DFT results

copper metaborate B2CuO4; r2SCAN+U; calculated minimum direct band gap 2.08 eV; vs measured: band gap = 4.0 eV (tetragonal, single crystal, optical absorption)